First-principles data

compound & space group & system & observed & theory & result \\
\hline
Ga3NAs2 & I-4m2 & - & - & PET-OMAD-S (machine-learned potential) & elastic constant C44 57.72 GPa; Poisson's ratio (Hill average) 0.279; Vickers hardness (empirical estimate) 6.947 GPa; longitudinal speed of sound in a polycrystal 5.162 km/s; transverse speed of sound in a polycrystal 2.857 km/s; elastic Debye temperature 359.5 K \\
face-centered cubic Ti & - & at 4 gigapascals & Ti (P63/mmc) at ambient pressure: volume 17.66 Å³/atom (diffraction) & r2SCAN & volume 16.8 Å³ per atom \\